Compound & Space group & Case & expt. & Functional & Remark & Result \\
\hline
VWS₄ & No. 187 & - & - & PBE+D3(BJ) & - & net magnetic moment μ 0.13 μB per atom \\
tetragonal BiTaO$_{4}$ & I$\bar{4}$m2 & pressurized to 5 GPa & BiTaO4 (Pnna) at ambient pressure: volume = 13.72 Å³/atom (diffraction) & SevenNet-l3i5 (machine-learned potential) & - & volume 15.7 Å^3/atom \\
tetragonal MnFeCo$_{6}$ & P4/mmm & - & - & PET-OMat-S (machine-learned potential) & - & isotropic shear modulus μ (Hill approximation) 83.41 GPa; E$_{VRH}$ 192.2 GPa; elastic stiffness coefficient c$_{11}$ 147.0 GPa; elastic stiffness coefficient c$_{12}$ 60.35 GPa; elastic stiffness coefficient c$_{13}$ 63.98 GPa; elastic stiffness coefficient c$_{33}$ 158.1 GPa \\
tetragonal Mg$_{2}$SnSiP$_{4}$ & I$\bar{4}$ & - & - & DFT-PBEsol & - & harmonic average of the effective mass of holes over crystal directions 0.387 m_e \\
hexagonal Ta$_{4}$Ru$_{2}$C$_{3}$N$_{3}$ & P$\bar{6}$2m & under biaxial strain of +3% in the (10$\bar{1}$0) plane & - & DFT-PBEsol & - & total energy per atom referenced to zero strain 38.10 meV/atom; average of the two in-plane principal stresses (tension taken as positive) 18.21 GPa \\
trigonal In$_{5}$AlP$_{5}$As & P3m1 & +2.4% uniaxial deformation along [1$\bar{1}$00], cell otherwise fixed & - & RPBE & - & theoretical direct band gap 0.583 eV \\
hcp Nb & P63/mmc & - & - & LAK & - & density of states N(E) averaged over approximately E$_{F}$ ± 0.2 eV 1.416 states/eV per atom \\
CaCl2-type CaBr$_{2}$ & - & -0.5% axial strain in the [010] direction & - & DFT-PBEsol & - & ε$_{s}$ 7.6 \\
trigonal InAl$_{2}$As$_{2}$Sb & P3m1 & - & - & DFT-PBEsol & - & volume 26.7 Å^3/atom \\
tetragonal YRh$_{2}$Si$_{2}$ & I4/mmm & pressurized to 6 GPa & - & DFT-r2SCAN & - & wavenumber of the lowest-lying optical phonon at the Brillouin zone centre (negative if imaginary) 147.7 cm^-1 \\
orthorhombic Nb$_{2}$CN & Imm2 & under biaxial strain of +0.5% in the (001) plane & - & DFT-PBE & - & volume 11.3 Å^3/atom \\
FeNiB2 & I-4m2 & -4.5% biaxial strain in the (110) plane & - & MACE-MPA-0 (machine-learned potential) & - & total energy per atom referenced to zero strain 55.53 meV/atom; average of the two in-plane principal stresses (tension taken as positive) -28.98 GPa \\
trigonal CoPt$_{3}$Ni$_{2}$Si$_{3}$ & P3m1 & - & - & MACE-MPA-0 (machine-learned potential) & without LO-TO splitting & ω$_{max}$(Γ) 390 cm^-1 \\
wolframite-type FeWO$_{4}$ & - & AFM stacking of FM (001) layers & FeWO4 (P2/c): ordered moment = 4.75 μB (for Fe, 30 K, neutron powder diffraction) & DFT-PBE & - & largest local magnetic moment (spin contribution) 3.522 μ_B \\
tetragonal InScAl$_{2}$N$_{4}$ & P$\bar{4}$2m & - & - & SevenNet-0 (machine-learned potential) & - & formation enthalpy -1.06 eV/atom \\
tetragonal Pb$_{2}$NbZrO$_{6}$ & P4/mmm & - & - & SevenNet-l3i5 (machine-learned potential) & - & volume 14.4 Å^3/atom \\
monoclinic HfS$_{2}$ & P2$_{1}$/c & - & - & PET-MAD-S 1.6 (machine-learned potential) & - & wavenumber of the lowest-lying optical phonon at the Brillouin zone centre (negative if imaginary) 62.98 cm^-1 \\
tetragonal InGaSeTe & P4/mbm & - & - & PW91 & doubtful: it includes the strain energy of another functional's geometry & ΔE vs. Fmmm order -6.041 meV/atom \\
orthorhombic Ba$_{3}$B$_{2}$As$_{4}$ & P2$_{1}$2$_{1}$2$_{1}$ & pressurized to 2 GPa & - & HSE06@PBE & - & theoretical direct band gap 1.813 eV \\
GeSiO4 & F-43m & - & - & DFT-PBE & - & density ρ 2.374 g/cc; nearest-neighbor distance averaged over all atoms 1.635 Å; lattice parameter along the a axis 7.724 Å; average distance from the Ge site to its 4 nearest neighbors 1.728 Å \\
monoclinic WHf$_{3}$O$_{8}$ & P2/m & - & - & DFT-r2SCAN & - & volume 12.2 Å^3/atom \\
rhombohedral Sb$_{2}$Te$_{3}$ & R$\bar{3}$m & - & formation enthalpy = -59.05 kJ/mol (powder, 298 K, EMF with glycerol electrolyte) & PBE+D3 & - & formation enthalpy -0.13 eV/atom \\
trigonal CdZn$_{5}$O$_{6}$ & P3m1 & under biaxial strain of +0.5% in the (0001) plane & - & HSE06@PBE & - & theoretical band gap E$_{g}$ 1.73 eV \\
hcp La & P63/mmc & +1.6% biaxial strain in the (0001) plane & unstrained La (Fm-3m): volume = 37.13 Å³/atom (diffraction) & PET-OMat-S (machine-learned potential) & - & volume 38.4 Å^3/atom \\